DFT results

Q: What does PET-OMAD-S+D3(BJ) (machine-learned potential) give for Hf3S3Se2Te (R3, #146)?
A: The energy of formation is -1.42 eV per atom.

Task: estimate the DFT (LDA) result for Rb2AuAgTe2 (C2/m, #12) (remark: doubtful: it includes the strain energy of another functional's geometry).
Answer: energy of formation -0.52 eV per atom

Q: What does DFT-HSE06 give for Fr2PIBr4 (I4mm, #107)?
A: The energy of formation is -1.11 eV per atom.

Task: estimate the MACE-MPA-0 (machine-learned potential) result for TaAu (P4/nmm, #129) (2/2 SL).
Answer: energy of formation -0.08 eV per atom

Task: estimate the DFT-HSE06 result for ScPdCuZn (F-43m, #216).
Answer: energy of formation -0.59 eV per atom

Q: What does r2SCAN+rVV10 give for MgScCoNi3 (R3m, #160)?
A: The energy of formation is -0.31 eV per atom.

Task: estimate the vdW-DF-C09 result for GaSb.
Answer: energy of formation -0.11 eV per atom
Measurements on GaSb (F-43m) find a formation enthalpy of -41.9 kJ/mol.

Q: What does optB88-vdW give for CsRb2Ir3Te6 (Cm, #8) (remark: doubtful: it includes the strain energy of another functional's geometry)?
A: The energy of formation is -0.52 eV per atom.

Task: estimate the WC result for PbMg3Zn2Se6 (Cm, #8) (remark: doubtful: it includes the strain energy of another functional's geometry).
Answer: energy of formation -0.86 eV per atom

Q: What does SevenNet-l3i5 (machine-learned potential) give for LiAlSnPbO6 (R3, #146)?
A: The energy of formation is -1.80 eV per atom.

Task: estimate the DFT-r2SCAN result for La2YGe (P4/mmm, #123).
Answer: energy of formation -0.41 eV per atom

Q: What does DFT (LDA) give for Sc2YN3 (Pmmn, #59)?
A: The energy of formation is -2.22 eV per atom.

Task: estimate the MS2 result for Na2AgCuSe2 (P-6m2, #187) (remark: doubtful: it includes the strain energy of another functional's geometry).
Answer: energy of formation -0.53 eV per atom

Task: estimate the vdW-DF3-opt2 result for Hf3BN2 (Immm, #71) (remark: doubtful: it includes the strain energy of another functional's geometry).
Answer: energy of formation -1.59 eV per atom

Task: estimate the DFT-HSE06 result for TiAgZnAl (F-43m).
Answer: energy of formation -0.03 eV per atom

Task: estimate the DFT-PBEsol result for HfNbCGa (P6_3mc, #186).
Answer: energy of formation -0.73 eV per atom